Computed values

K2PtF6 (potassium hexafluoroplatinate(IV)) in P-3m1, O_F, 5.56% O doping | HSE06@PBE | computed energy gap between occupied and unoccupied states: 2.460 eV | net spin magnetic moment per cell: 1 μB | largest local magnetic moment (spin contribution): 0.386 μB
V2Co2SnSi in P-4m2 | PET-OMat-S (machine-learned potential) | energy relative to the composition-weighted average of VCoSi and VCoSn in their F-43m forms: 43.04 meV atom⁻¹
NbW4 in I4/mmm | r²SCAN | a: 3.192 Å | unit-cell edge length c: 16.02 Å | ρ_calc: 16.85 g/cm^3 | ⟨dNN⟩: 2.751 Å | minimum nearest-neighbour distance: 2.740 Å
CaAgGaSb2 in P3m1 | PBEsol | enthalpy of formation: -0.35 eV per atom
GaS (gallium(II) sulfide) in R-3m, free-standing 2D crystal, 2-layer-thick film | PBE+D3(BJ) | computed energy gap: 2.07 eV; vs expt.: GaS (3-layer polytype, R-3m): band gap = 2.55 eV (film, room-temperature photoluminescence)
Sn2SiGe3 in P3m1, Sb substituting for Sn (next to 4 Ge), 1 in 8 | LDA | substitution energy: 0.54 eV
CoTaNbO6 in Cm | PBE | net magnetic moment μ: 0.33 μB/atom
HfZr2Si3N8 in Pm | PBEsol | compression modulus: 115 GPa